{"compound": "MnCo3O4", "space_group": "C2/m", "method": "HSE06", "largest spin moment on one atom [μB]": 3.655}
{"compound": "GaInTe₂", "space_group": "R3̄m, rhombohedral", "system": "(112̄0)-oriented surface, 8.5 Å thick film", "method": "r2SCAN+SOC", "density of states within about 0.2 eV of the Fermi level [states/eV per atom]": 0.348}
{"compound": "Hf₃P₂S₃", "space_group": "P6̄2m, hexagonal", "method": "optB88-vdW", "volume [Å³ per atom]": 19.5}
{"compound": "CGeSi₂", "space_group": "R3m, rhombohedral", "method": "PBE", "density of states within about 0.2 eV of the Fermi level [states/eV per atom]": 0.097}
{"compound": "NiAs₂ (nickel diarsenide)", "system": "(111)-oriented film, around 10 angstroms thick, outermost arsenic swapped out for antimony", "method": "PBE", "density of states within about 0.2 eV of the Fermi level [states/eV per atom]": 0.642}
{"compound": "TiSi (titanium monosilicide)", "space_group": "Cmmm, orthorhombic", "system": "neutral Si-on-Ti antisite defect (Si_Ti), supercell of 32 atoms, under silicon-rich conditions", "method": "PBE", "formation energy [eV]": 0.24}
{"compound": "dhcp aluminum", "space_group": "P6₃/mmc, hexagonal", "system": "neutral Al self-interstitial (Alᵢ), 36-atom host supercell", "method": "LAK", "density of states within about 0.4 eV of the Fermi level [states/eV per atom]": 0.348}
{"compound": "Ge₂Si₃", "space_group": "Imm2, orthorhombic", "system": "neutral Si vacancy defect (Vac_Si) (site 3 of 6), supercell of 30 atoms, under germanium-rich conditions", "method": "PBE", "formation energy [eV]": 3.09}
{"compound": "Ga3AlP2As2", "space_group": "Cm", "system": "(010) surface, 5.9 Å film", "method": "HSE06@PBE", "ionization energy [eV]": 5.66}
{"compound": "η-TiNi3", "space_group": "P63/mmc", "system": "(0001) surface, 18.7 Å film", "method": "PBEsol", "remark": "doubtful: it includes the strain energy of another functional's geometry", "surface energy [J/m²]": 2.71}
{"compound": "Se₈Sn₃Zr", "space_group": "P3̄m1, trigonal", "system": "2D slab, number of layers: 1", "method": "HSE06", "computed smallest direct gap [eV]": 0.876}
{"compound": "hexagonal CoGeMn", "system": "(112̄0)-oriented surface, 4.1 Å thick film", "method": "SevenNet-0 (machine-learned potential)", "surface energy [J/m²]": 1.45}
{"compound": "B2 nickel monoaluminide", "space_group": "Pm3̄m, cubic", "system": "(110)-oriented surface, 10.1 Å thick film", "measured": "work function = 4.8 eV (single crystal, (110) face)", "method": "PBE", "work function [eV]": 4.60}
{"compound": "Al₂CuMg", "space_group": "Cmcm, orthorhombic", "method": "WC", "density of states within about 0.4 eV of the Fermi level [states/eV per atom]": 0.271}
{"compound": "TaSe₂ (tantalum diselenide)", "system": "neutral Ta vacancy defect (Vac_Ta) in a sheet, 36-atom host supercell", "method": "PBE", "density of states within about 0.4 eV of the Fermi level [states/eV per atom]": 0.433}
{"compound": "pilsenite (Bi₄Te₃)", "space_group": "R3̄m, rhombohedral", "system": "(112̄0)-oriented surface, 4.4 Å thick film", "method": "PBEsol", "computed band gap [eV]": 0.00}